The (11$\bar{2}$0) surface of hexagonal Be$_2$Hf intermetallic (P6/mmm) (thickness t = 7.5 Å) was studied in DFT-LDA, where its density of states within about 0.2 eV of the Fermi energy equals 1.014 states/eV per atom.
Within DFT (PBEsol), the (110) surface of Ti7Mn2 (C2/m) (11.5 Å film) is found to have a density of states within about 0.2 eV of the Fermi energy of 1.140 states/eV per atom.
Within HSEsol, a (110) thin film of MgYAuAg intermetallic (approximately 7 Å thick, with Cu on the outermost Ag sites) is found to have a density of states within about 0.2 eV of the Fermi energy of 0.460 states/eV per atom.
The (101) surface of tetragonal V$_2$RhPd$_2$ intermetallic (I4/mmm) (thickness t = 8.0 Å) was studied in r2SCAN meta-GGA (remark: doubtful), where its density of states within about 0.2 eV of the Fermi energy equals 0.802 states/eV per atom, its spin polarization around the Fermi energy equals 4.45 % and its maximum local spin moment equals 2.047 μB.
Within BEEF-vdW, orthorhombic niobium ruthenium phosphide NbRuP(001) surface (Pnma) (thickness t = 7.1 Å) is found to have a density of states within about 0.2 eV of the Fermi energy of 0.852 states/eV per atom.
Within AM05, monoclinic Pd$_4$CuSn intermetallic (C2/m) is found to have a density of states within about 0.2 eV of the Fermi energy of 0.417 states/eV per atom.
The (101) surface of Mg4Sc5Ni (P4/mmm) (12.6 Å film) was studied in r2SCAN+rVV10, where its density of states within about 0.2 eV of the Fermi energy equals 0.859 states/eV per atom, its spin polarization around the Fermi energy equals 21.08 % and its maximum local spin moment equals 0.621 μB.
Within HSEsol, tetragonal calcium iridium cobalt silicide CaIrCoSi$_2$(100) surface (I$\bar{4}$m2) (thickness t = 4.0 Å) is found to have a density of states within about 0.2 eV of the Fermi energy of 0.344 states/eV per atom, a spin polarization around the Fermi energy of 11.09 % and a maximum local spin moment of 1.783 μB.
Within r2SCAN meta-GGA, the (010) surface of La3Au2Si4 (C2/m) (6.4 Å film) is found to have a density of states within about 0.2 eV of the Fermi energy of 0.540 states/eV per atom.
hexagonal C40 titanium disilicide(0001) surface (thickness t = 4.4 Å) was studied in HSE03, where its density of states within about 0.2 eV of the Fermi energy equals 0.531 states/eV per atom.
orthorhombic lead cadmium tin telluride PbCdSnTe$_3$ (Imm2) was studied in HSE06 hybrid DFT, where its density of states within about 0.2 eV of the Fermi energy equals 0.057 states/eV per atom.
The (10$\bar{1}$0) surface of hexagonal MnNi$_5$ intermetallic (P$\bar{6}$2m) (thickness t = 7.4 Å) was studied in r2SCAN meta-GGA, where its density of states within about 0.2 eV of the Fermi energy equals 0.804 states/eV per atom, its spin polarization around the Fermi energy equals -51.10 % and its maximum local spin moment equals 3.643 μB.
As measured, CrN (Fm-3m) has an ordered moment of 2.4 μB (for Cr, in the orthorhombic phase below the Néel point, by neutron diffraction). Within DFT-LDA, rock-salt CrN (Fm-3m) (remark: not the ground state) is found to have a density of states within about 0.2 eV of the Fermi energy of 1.365 states/eV per atom, a mean magnitude of the group velocity on the Fermi surface of 2.124 10⁵ m/s, a spin polarization around the Fermi energy of 64.66 % and a maximum local spin moment of 2.065 μB.
Within WC, L12 Ag$_3$In(311) surface (thickness t = 6.2 Å) (remark: doubtful) is found to have a density of states within about 0.2 eV of the Fermi energy of 0.383 states/eV per atom.
orthorhombic zirconium molybdenum silicide ZrMoSi(010) surface (Pnma) (thickness t = 7.0 Å) was studied in mBEEF, where its density of states within about 0.2 eV of the Fermi energy equals 0.568 states/eV per atom.
Within r2SCAN meta-GGA, orthorhombic cobalt silicide Co$_3$Si(001) surface (Cmcm) (thickness t = 7.3 Å) is found to have a density of states within about 0.2 eV of the Fermi energy of 0.546 states/eV per atom, a spin polarization around the Fermi energy of -39.49 % and a maximum local spin moment of 1.997 μB.